Simulation summary

K3Sr2Ca2Bi3F20 [Amm2] / r2SCAN meta-GGA / formation energy per atom: -3.35 eV/atom
monoclinic GdInBr₆ [C2] / r2SCAN+rVV10 (remark: the magnetic order is undecided) / largest local moment: 6.97 μB / μ_0M_s: 0.31 T / energy of the lowest non-ferromagnetic order relative to the ferromagnetic state: 0.0 meV per magnetic atom
tetragonal ordered Mg₀.₅Hg₀.₂₅Cd₀.₂₅S [I-42m] / r2SCAN meta-GGA / theoretical density: 4.22 g/cm3 / E_hull (compound itself excluded from the hull): 27 meV/atom / E_coh: 3.17 eV/atom
monoclinic Fe₂Pt₃Al [P2₁/m] / r2SCAN meta-GGA / theoretical density: 14.27 g/cm3 / E_hull (compound itself excluded from the hull): 1 meV/atom / E_coh: 5.59 eV/atom / density of states at the Fermi level: 0.21 per eV per atom
Aurivillius-phase Bi₂W₂O₉ [Pbcn] / r2SCAN meta-GGA / cell volume per atom: 13.6 Å3/atom; vs expt.: volume = 13.41 Å³/atom (298 K, diffraction)
orthorhombic gallium(III) selenide [Imm2] / r2SCAN+rVV10 / magnetization M: 0.00 μB per atom
SrCaS2 [P4/mmm] / r2SCAN+rVV10 / formation energy per atom: -2.46 eV/atom
hexagonal Mn₃GeAs₂ [P6₃/mmc], (10-13) slab / r2SCAN meta-GGA / specific surface energy: 1.05 J/m²